Calculated properties

## Al2CuSn (space group No. 99)
GGA-PBEsol results
heat of formation: 0.05 eV/atom

## ordered Sc0.5Ga0.5N (space group No. 123)
GGA-PBEsol results
VRH shear modulus G: 142.5 GPa
Hill Young's modulus E_H: 348.9 GPa
C11: 432.6 GPa
C12: 72.01 GPa
C13: 135.0 GPa
C33: 348.3 GPa

## NbMo3 (space group P2/m)
PET-OMAD-S (machine-learned potential) results
cell volume per atom: 15.8 A^3/atom

## Ag3Cu3GaSb (space group R3m)
GGA-PBEsol results
heat of formation: 0.13 eV/atom

## FeNi2 (space group No. 139)
LAK results
remark: doubtful: it includes the strain energy of another functional's geometry
total-energy difference E − E_Cmmm: 51.31 meV atom⁻¹

## ordered In0.5Al0.5Sb (space group No. 115)
SCAN results
hole effective mass (harmonic mean over directions): 0.097 m_0

## Zr2TiNbC2Si2 (space group No. 25), +0.8% biaxial strain in the (010) plane
MACE-MPA-0 (machine-learned potential) results
cell volume per atom: 15.4 A^3/atom

## Hg2O (space group Pn-3m), at 1.5 GPa
DFT-LDA results
remark: doubtful
electronic DOS in a window of about ±0.2 eV centered on the Fermi energy: 0.239 states/eV per atom

## zinc-blende iron mononitride (space group No. 216), +1.6% uniaxial strain along [110]
GGA-PBEsol results
cell volume per atom: 9.1 A^3/atom
experiment: unstrained FeN (F-43m): volume 9.99 Å³/atom (diffraction)

## TiO2(B) (space group C2/m), +1.2% uniaxial strain along [010]
GFN1-xTB (tight binding) results
remark: doubtful
hole effective mass (harmonic mean over directions): 4.629 m_0
experiment: unstrained TiO2 (anatase, I41/amd): hole mass 0.8 m_e

## VSnSe4, isolated sheet, +2% uniaxial strain in its plane, at right angles to a shortest lattice vector, other dimensions held
WC results
remark: doubtful
magnetic moment: 0.13 μ_B/atom

## ScGaAl2O6 (space group No. 146)
GGA-PBEsol results
ρ: 4.663 g cm⁻³
average distance from each atom to its closest neighbor: 1.897 Å
unit cell dimension a: 4.969 Å
unit-cell parameter c: 13.22 Å
⟨d_NN⟩ (Ga site, 6-fold coordination): 2.010 Å

## Ta3WC4 (space group No. 12), -3% biaxial strain in the (001) plane
GGA-PBE results
electronic DOS in a window of about ±0.2 eV centered on the Fermi energy: 0.289 states/eV per atom
strain energy E_s: 48.75 meV atom⁻¹
average in-plane normal stress (+ tensile, − compressive): -23.93 GPa

## stannite CuZn2GaS4, +2% uniaxial strain along [001], other dimensions held
r2SCAN meta-GGA results
m_e*: 0.18 m_0

## TaMo3S8, sheet
r2SCAN+rVV10 results
vacuum work function: 6.00 eV

## CoCu (space group No. 67)
PET-OMat-S (machine-learned potential) results
frequency of the lowest Γ-point optical mode (negative values denote imaginary frequencies): -96.52 cm^-1

## NaCuCl2 (space group No. 123)
GGA-PBE results
unit cell dimension a: 3.817 Å
unit-cell parameter c: 5.359 Å
ρ: 3.349 g cm⁻³
average distance from each atom to its closest neighbor: 2.680 Å

## Cu2SnS3 (dicopper tin trisulfide) (space group No. 8), Cm order
PBEsol+D3(BJ) results
remark: doubtful: it includes the strain energy of another functional's geometry
heat of formation: -0.36 eV/atom
experiment: Cu2SnS3 (Cc): formation enthalpy -263.8 kJ/mol (powder, measured enthalpy of 2CuS + SnS reaction)

## MnNiAgGa (space group No. 99)
GGA-PBE results
magnetic moment: 0.79 μ_B/atom

## NaY2CuS4 (space group Cmcm)
GGA-PBEsol results
frequency of the lowest Γ-point optical mode (negative values denote imaginary frequencies): 32.87 cm^-1

## Cd2Mn3O8 (space group No. 12), -1.5% biaxial strain in the (010) plane
DFT-LDA results
magnetic moment: 0.69 μ_B/atom

## InGaSSe (space group No. 187)
PBE+D3(BJ) results
unit cell dimension a: 3.808 Å
unit-cell parameter c: 16.11 Å
ρ: 4.852 g cm⁻³
average distance from each atom to its closest neighbor: 2.509 Å
minimum first-shell distance around In: 2.611 Å
maximum first-shell In–neighbour separation r_max: 2.779 Å

## VNbO4 (space group No. 65), -4.5% uniaxial strain along [100], other dimensions held
GGA-PBE results
magnetic moment: 0.30 μ_B/atom

## Pb6CdSe7 (space group R-3m)
MACE-MPA-0 (machine-learned potential) results
VRH shear modulus G: 17.89 GPa
Hill Young's modulus E_H: 47.43 GPa
C11: 65.14 GPa
C12: 35.26 GPa
C13: 35.31 GPa
C33: 65.94 GPa

## Ni4GeSi3 (space group R3), -1.2% biaxial strain in the (0001) plane
rVV10 results
electronic DOS in a window of about ±0.2 eV centered on the Fermi energy: 0.361 states/eV per atom

## NbWReS6, sheet
GGA-PBE results
calculated E_gap: 1.31 eV

## Rb2PdBr4 (rubidium tetrabromopalladate(II)) (space group No. 123)
PET-OMat-S (machine-learned potential) results
bulk elastic modulus: 9 GPa

## Zr4SSe7, sheet, +1.5% biaxial strain in its plane
GGA-PBE results
average distance from each atom to its closest neighbor: 2.678 Å
distance between the outermost atomic planes: 3.167 Å
minimum first-shell distance around S: 2.578 Å
maximum first-shell S–neighbour separation r_max: 2.581 Å

## Mn6ZnSnC2 (space group No. 123), +3.6% uniaxial strain along [100]
MACE-MPA-0 (machine-learned potential) results
strain energy E_s: 9.501 meV atom⁻¹
σ_uniaxial (tensile > 0): 6.982 GPa

## fluorite-type cobalt disilicide, -1.2% uniaxial strain along [111]
GGA-PBEsol results
frequency of the lowest Γ-point optical mode (negative values denote imaginary frequencies): 342.9 cm^-1

## Pd3AgSn (space group R3m)
SCAN results
electronic DOS in a window of about ±0.2 eV centered on the Fermi energy: 0.841 states/eV per atom

## TiSi2O6 (space group C2)
GGA-PBE results
remark: doubtful
hole effective mass (harmonic mean over directions): 2.661 m_0